Computed values

With RPA@r2SCAN, we obtain for AlCa₂LiO₄ (I-42m) an E_form of -2.92 eV per atom.
Calculations on Ce₆Ga₂NO (Fm-3m) with DFT-r2SCAN (remark: doubtful) yield an E_form of -1.22 eV per atom.
With BLYP, we obtain for corundum-type vanadium sesquioxide a magnetic moment of 0.80 μB/atom.
Calculations on CrFe₂NSc (P4/mmm) (keeping the MoFe₂ScN lattice) with DFT-PBEsol yield a mean density of states in a window of roughly ±0.4 eV centred on EF of 1.003 states/eV per atom, a spin polarization near the Fermi level of -8.37 %, a Γ-point frequency of the computational cell's topmost phonon branch of 492.6 cm-1 and a largest atomic spin magnetic moment of 1.307 μB.
With DFT-PBEsol, we obtain for IrPdCuGa (F-43m) (at 5 GPa) a calculated energy band gap of 0.00 eV.
With DFT-HSE06, we obtain for L21 Co₂GeMn (-0.8% [111] uniaxial strain) an atomic volume of 11.7 Å^3/atom.
Calculations on sphalerite-type cadmium telluride (+2% [001] uniaxial strain) with DFT (LDA) yield an atomic volume of 33.3 Å^3/atom. When unstrained CdTe (F-43m) is measured, the volume is 34.01 Å³/atom (diffraction).
With DFT-HSE06, we obtain for MoNiTi₂ (Cmmm) an atomic volume of 14.6 Å^3/atom.
Calculations on α-B (R-3m) (-1.5% uniaxial strain along [11-20]) with rMS-RPBEl yield an atomic volume of 7.2 Å^3/atom. Measurements on unstrained B (R-3m) find a volume of 7.32 Å³/atom (diffraction).
Calculations on MnO₆Pd₂Pt (Cmmm) with DFT-r2SCAN yield a maximum first-shell bond length around oxygen of 2.139 Å.
With DFT-r2SCAN, we obtain for Cd₆SeTe₅ (Cm) (+0.75% isotropic strain within the (010) plane) a strain energy of 0.753 meV/atom and an average in-plane normal stress (+ tensile, − compressive) of 0.474 GPa.
With DFT (LDA), we obtain for SbSc₃Se₂ (Immm) (0.5 GPa) an atomic volume of 20.5 Å^3/atom.
With PET-OMat-S (machine-learned potential), we obtain for CaGaLaMg (F-43m) a bulk modulus K of 36 GPa.
Calculations on wolframite-type nickel molybdate (+2% (010) biaxial strain, out-of-plane dimension fixed) with DFT-PBEsol (remark: not the ground state) yield a lowest zone-center optical phonon frequency (negative if imaginary) of 97.90 cm-1.
Calculations on BeSeTe₃Zn₃ (Pmm2) with optB88-vdW yield an E_form of -0.49 eV per atom.
With DFT-HSE06, we obtain for ZnInAsSe (R3m) a cell parameter a of 4.201 Å, a unit-cell parameter c of 20.41 Å, a volumetric mass density of 5.335 g/cm^3, a mean NN distance of 2.508 Å, a shortest As–X distance (X in the first shell) of 2.447 Å and a maximum first-shell bond length around arsenic of 2.584 Å.